| formula | symmetry | method | result | experiment |
|---|---|---|---|---|
| orthorhombic Ca2GaAlO5 | Cmc2_1 | DFT (r2SCAN) | VB1–VB2 splitting 0.01 eV | - |
| monoclinic BiZnO2F | P2_1/m | r²SCAN+rVV10 | E_form -1.8 eV per atom | - |
| monoclinic K2Be(SO4)2·2H2O | P2_1/c | DFT (r2SCAN) | E_form -1.7 eV per atom | K2Be(SO4)2(H2O)2 (phase not stated): formation enthalpy -3272 kJ/mol (298 K) |
| CdRu2O6 | P-31m | r²SCAN shifted to the HSE06 gap | ordinary index no at 589 nm (E ⊥ c) 3.65; c-axis refractive index at 589 nm 2.99 | - |
| orthorhombic BiMnSn2Se5 | Cmc2_1 | r²SCAN+rVV10 | C44 6.2 GPa; C55 15.0 GPa; C66 7.3 GPa | - |
| C10H8N4O2 | P21/c | r²SCAN+rVV10 shifted to the HSE06 gap | calculated offset of the absorption onset above the band gap 0.03 eV; threshold energy for direct absorption of 10 per micrometer 2.38 eV; coefficient of direct absorption for 589 nm light 0.00 per μm; ideal PCE at 0.5 μm absorber thickness (direct transitions only) 15.3 % | - |
| tetragonal Ru2NbIn | P4/mmm | DFT (r2SCAN) | bare conduction-electron plasma energy Ep 2.28 eV; minimum principal-axis bare plasma energy ħω_p,min 1.39 eV; lowest plasmon frequency 13.56 eV; solar absorptivity of the opaque material 45 %; daylight transmittance of a 10 nm film 12 %; hyperbolic bandwidth 0.00 eV | - |
| rhombohedral MgIn2TiO6 | R3 | DFT (r2SCAN) | magnitude of e²qQ/h at the Ti site 9.45 MHz; Ti NQR frequency ν_NQR (highest line) 2.02 MHz | - |
| Mn3O4 | C2/m | r²SCAN+U | E_form -2.0 eV per atom | Mn3O4 (spinel): formation enthalpy -1388 kJ/mol |
| tetragonal YMn2Ga2C | P4/mmm | DFT (r2SCAN) | gallium electric field gradient (Vzz) 0.15 ×10²¹ V/m²; η of the EFG at Ga 0.00; magnitude of e²qQ/h at the Ga site 0.600 MHz; Ga NQR frequency ν_NQR (highest line) 0.300 MHz; carbon electric field gradient (Vzz) 2.93 ×10²¹ V/m²; η of the EFG at C 0.00 | - |
| monoclinic Na5Fe3F14 | P2_1/c | r²SCAN+U | atomic volume 13 A^3/atom | volume 12.89 Å³/atom (293 K, diffraction) |
| monoclinic SrSO3 | P2_1/m | DFT (r2SCAN) | nearest-neighbour S–O distance 1.53 Å; nearest-neighbour Sr–O distance 2.62 Å | - |